DFT results

| Compound | Functional | Average DOS within approximately ±0.2 eV of the Fermi level [states/eV per atom] | Spin polarization near the Fermi level [%] | Largest atomic spin magnetic moment [Bohr magnetons] | experimental value |
|---|---|---|---|---|---|
| CaCu5-type Co5La | LAK | 1.165 | -64.77 | 1.972 | ordered moment = 1.6 μB (for Co, 293 K, time-of-flight neutron powder diffraction) |